Computed values

Within r²SCAN, a Rh_Ti center in C15 TiCo2 (site fraction 1/8) is found to have a ΔE_sub of 0.3 eV.
Within vdW-DF-cx, a Sb_S center (next to 3 Zr) in ZrSnS2Se2 (space group P3m1) (site fraction 1/8) (remark: doubtful: it includes the strain energy of another functional's geometry) is found to have a ΔE_sub of 3.0 eV.
Within GGA-PBEsol, the (001) facet of Ni2SnAs (space group Pmmn) (slab thickness = 19.5 Å) is found to have a work function of 4.4 eV.
A V_Pt^0 center in RhPtGe (space group F-43m) (relative to the pure elements, supercell of 24 atoms) was studied in r²SCAN, where its formation energy E_f equals 1.7 eV.
Measurements on undoped Ag3PS4 (Pmn21) find a band gap of 2.43 eV (powder, diffuse reflectance). An Al_P center in silver orthothiophosphate (space group Pmn21) (site fraction 1/4) was studied in HSE06, where its calculated widest DOS gap near the Fermi level E_F equals 2.127 eV and its calculated electronic gap between occupied and empty levels equals 0.000 eV.
Within r²SCAN+SOC, a V_Hf^0 center in Hf2ZrTiN2 (space group Amm2) (24 atoms/cell) is found to have a DOS within ~0.4 eV of E_F of 0.529 states/eV per atom.
Within HISS, Ni substituting for Co in CoPt3 (space group Pm-3m) (1 in 8) (remark: doubtful: the cells may be in different spin or electronic states, so their differences needn't come from the stated change) is found to have a total spin moment per cell of 26.8 μ_B.
Within r²SCAN, Al substituting for Si (6-fold site) in Ni3Si4 (space group R-3m) (1 in 16) is found to have a lattice parameter a of 3.616 Å, a c-axis length of 23.80 Å, an average of the 6 shortest interatomic distances from the doping site of 2.492 Å and a relative change in volume per atom of 0.550 %.
A Ti_V center in NiV2Se6 (space group C2/m) (site fraction 1/6) was studied in MS-B86bl, where its DOS within ~0.4 eV of E_F equals 0.332 states/eV per atom.
Within r²SCAN, the (100) facet of Ba2SrIn (space group I-4) (slab thickness = 14.1 Å) is found to have a DOS within ~0.2 eV of E_F of 1.230 states/eV per atom.
A neutral Ta vacancy (next to 8 Mo) in Ta4Mo3Ir (space group Pmmm) (32-atom cell, from the pure elements) was studied in PET-OMat-S (machine-learned potential), where its formation energy E_f equals 4.8 eV.
A V_Mo^0 center (site 2 of 3) in a sheet of NbMo3S8 (36 atoms/cell) was studied in r²SCAN+rVV10, where its DOS within ~0.4 eV of E_F equals 0.420 states/eV per atom.
Cd2Ge2P3As (space group C2) was studied in r²SCAN, where its CBM effective mass equals 0.08 m0.
Within WC, potassium silver trifluoride (space group Pm-3m) (remark: doubtful: it includes the strain energy of another functional's geometry) is found to have an E_f of -1.9 eV per atom.
Within r²SCAN+rVV10+SOC, a Br_S center (site 2 of 7) in Nb2Mo2S7Se (space group Pm) (site fraction 1/14) is found to have a DOS within ~0.4 eV of E_F of 0.409 states/eV per atom.
Within r²SCAN+D3(BJ), Cu substituting for Pd (site 2 of 2) in Ba2CaPd3O6 (space group Fmmm) (1 in 6) is found to have a total spin moment per cell of 1 μ_B and a largest local spin magnetic moment μ_spin of 0.589 μ_B.
A Sc_Zr center in ZrGe2N4 (space group Cc) (site fraction 1/4) was studied in GGA-PBEsol, where its total spin moment per cell equals 1 μ_B and its largest local spin magnetic moment μ_spin equals 0.222 μ_B.
Within MS-B86bl, a La_In^0 center (site 1 of 2) in CaLaNi4In2 (space group Pmm2) (relative to the pure elements, supercell of 32 atoms) (remark: doubtful: it includes the strain energy of another functional's geometry) is found to have a formation energy E_f of 1.1 eV.
Within HSE06, Mo substituting for Cr (4-fold site) in MgCr5Se8 (space group I-4m2) (1 in 10) is found to have a total spin moment per cell of 32 μ_B and a largest local spin magnetic moment μ_spin of 3.904 μ_B.
Within PET-MAD-S 1.6 (machine-learned potential), Ge6TeSe3S2 (space group P1) (remark: doubtful: it relaxed to a cell whose proportions differ from the given one's by over 8%) is found to have a K_0 of 23 GPa.
Within GGA-PBEsol, RbBaHgBi (space group F-43m) (remark: doubtful) is found to have an average high-frequency dielectric constant of 19.68 and an isotropically averaged refractive index n(λ → ∞) of 4.437.
The (10-10) facet of YAgAl (space group P-62m) (slab thickness = 6.2 Å) was studied in r²SCAN, where its avg. NN distance r_NN equals 2.769 Å, its height difference between the highest and lowest nuclei in the film equals 4.879 Å and its shortest interatomic contact equals 2.704 Å.
cubic titanium(IV) carbide was studied in SCAN, where its DOS within ~0.4 eV of E_F equals 0.135 states/eV per atom.
Within r²SCAN, a Se_P center (next to 3 Al and 1 In) in InAl2P2Sb (space group Cm) (site fraction 1/12) (remark: doubtful) is found to have a ΔE_sub of 0.6 eV.
A V_Pd^0 center (site 2 of 3) in Pd3Al (space group P4/mbm) (32 atoms/cell) was studied in LDA, where its DOS within ~0.4 eV of E_F equals 0.576 states/eV per atom.
Within r²SCAN+rVV10, the (110) facet of MnNi2Zn (space group Fm-3m) (slab thickness = 8.0 Å) is found to have a total magnetic moment per atom of 1.2 μ_B/atom.
A Mn_Fe center (8-fold site) in Ti3VFe4 (space group P4/mmm) (site fraction 1/16) was studied in GGA-PBEsol, where its DOS within ~0.4 eV of E_F equals 0.771 states/eV per atom, its spin polarization around the Fermi energy equals 18.80 %, its total spin moment per cell equals 1.798 μ_B and its largest local spin magnetic moment μ_spin equals 0.424 μ_B.
A Ge_As^0 center in BeCdGe2As4 (space group I-4) (relative to the pure elements, supercell of 32 atoms) was studied in SG4 (remark: doubtful: it includes the strain energy of another functional's geometry), where its formation energy E_f equals 0.7 eV.
Within GAM, a Va_V^0 center (site 1 of 2) in V2Mn4GeSi (space group P4/mmm) (relative to the pure elements, supercell of 32 atoms) (remark: doubtful: it includes the strain energy of another functional's geometry) is found to have a formation energy E_f of 2.6 eV.
Within HSE06, Fr9BiSb2 (space group Immm) is found to have an E_f of -0.3 eV per atom.
Within PBEsol+SOC, a (001) film of HfAg (about 13 Å thick, with Ta for the outermost Hf) is found to have a work function of 4.6 eV.
The (100) facet of LaPd2SbP (space group P4/nmm) (slab thickness = 4.5 Å) was studied in GGA-PBEsol, where its work function equals 4.4 eV.